Calculated properties

Compound & Symmetry & System & Functional & Remark & Result & observed \\
\hline
HgBe₃S₄ & P3m1, No. 156 & - & GLLB-SC & - & orientationally averaged effective hole mass (harmonic average) 0.793 mₑ & - \\
InGa₆As₇ & R3m, No. 160 & - & PBEsol & - & lattice parameter a 4.046 angstrom; lattice parameter c 69.50 angstrom; D_calc 5.348 g/cm3; mean NN distance 2.460 angstrom; shortest As–X distance (X in the first shell) 2.440 angstrom; d_max from As to its first coordination shell 2.626 angstrom & - \\
4H-zinc monosulfide & - & P63mc starting geometry (form 2) & Stillinger-Weber (force field) & - & relative energy vs. the wurtzite polymorph 0.00 meV atom⁻¹ & - \\
cubic BaPbO3 & Pm-3m & - & SevenNet-l3i5 (machine-learned potential) & - & modulus of rigidity (Hill average) 60.23 GPa; VRH-averaged elastic modulus E 151.2 GPa; second-order elastic constant C11 198.4 GPa; second-order elastic constant C12 55.04 GPa; second-order elastic constant C44 53.60 GPa; ν (Hill average) 0.255 & - \\
double perovskite Ba₂CoMoO₆ & - & - & HSEsol & not the ground state & max. atomic spin moment m_s 2.715 Bohr magnetons & ordered moment 2 μB (for Co, 4 K, neutron diffraction) \\
NbMoS₃Se & P3m1, No. 156 & pressure: 1.5 GPa & r2SCAN+D3(BJ) & - & atomic volume 19 Å3/atom & - \\
Ca₂SnTeO₆ & C2/m, No. 12 & - & SevenNet-l3i5 (machine-learned potential) & - & atomic volume 14 Å3/atom & - \\
HfNbO₄ & P2₁2₁2, No. 18 & - & PET-OMat-S (machine-learned potential) & - & modulus of rigidity (Hill average) 66.71 GPa; VRH-averaged elastic modulus E 180.2 GPa; ν (Hill average) 0.350; aggregate compressional wave velocity V_P 6.221 km/s; speed of sound (shear waves, polycrystal) 2.985 km/s; elastic Debye temperature θ_D 431.8 K & - \\
LaZn₂ & Imma, No. 74 & pressure: 2 GPa & r2SCAN & - & atomic volume 21 Å3/atom & LaZn2 (Imma) at ambient pressure: volume 23.00 Å³/atom (diffraction) \\
beta-silver monoiodide & - & - & PBE & - & atomic volume 36 Å3/atom & volume 34.03 Å³/atom (diffraction) \\
Tm2V17B2 & C2/m & - & PBE & - & lattice parameter a 10.23 angstrom; unit-cell parameter b 8.795 angstrom; lattice parameter c 6.988 angstrom; cell angle beta (conventional cell) 99.40 ° & - \\
LiMg2Pt & Fm-3m & -1% biaxial strain in the (111) plane & PBE & - & lowest zone-centre optic mode frequency (negative when imaginary) 153.1 cm-1 & - \\
TaNbO5 & P2/m & - & LDA & - & atomic volume 14 Å3/atom & - \\
MgHg3S3Se & R3m & - & PET-OMat-S (machine-learned potential) & without LO-TO splitting & highest Γ-point phonon frequency 330 cm-1 & - \\
ordered Si₀.₅Sn₀.₅ & R3̄m, No. 166 & - & LDA & - & atomic volume 26 Å3/atom & - \\
ordered Ta₀.₅Nb₀.₅Co₂ & F4̄3m, No. 216 & - & PET-OMat-S (machine-learned potential) & - & formation enthalpy -0.2 eV atom⁻¹ & - \\